Formula  Space group  System  Method  Remark  Result  lab value
simple cubic Bi  Pm-3m  -  PBEsol  -  average DOS within approximately ±0.2 eV of the Fermi level 0.534 states/eV per atom; mean magnitude of the group velocity on the Fermi surface 17.20 10⁵ m/s  -
trigonal ZrSnS3Se  P3m1  under biaxial strain of +1.5% in the (0001) plane, other dimensions fixed  r2SCAN+D3(BJ)  -  average nearest-neighbor distance 2.603 angstrom; minimum first-shell distance around Sn 2.595 angstrom; longest Sn bond length in the first coordination shell 2.596 angstrom  -
hexagonal ordered CsZnCl1.5Br1.5  P-6m2  under biaxial strain of +2.4% in the (10-10) plane, other dimensions fixed  PET-OMat-S (machine-learned potential)  -  E_strain 3.842 meV per atom; average in-plane stress (σxx + σyy)/2 (tensile > 0) 0.754 GPa  -
MnCdTe2  R3m  -  PBE  not the ground state; doubtful: it includes the strain energy of another functional's geometry  E_form -0.24 eV atom⁻¹  -
tetragonal MgZr2N3Cl  P4/mmm  -  RPBE  doubtful: it includes the strain energy of another functional's geometry  E_form -1.24 eV atom⁻¹  -
CrFeBr4  Cm  -  vdW-DF2  -  magnetic moment 1.32 Bohr magnetons per atom  -
zinc-blende InAs  F-43m  -  PBEsol+D3  -  average volume per atom 28.0 Å^3/atom  volume 27.79 Å³/atom (diffraction)
trigonal silicon carbide  P3m1  at p = 4.5 GPa  PBE  -  hole eff. mass (directional harmonic avg.) 0.576 m₀  SiC (6H, P63mc) at ambient pressure: hole mass 1 m_e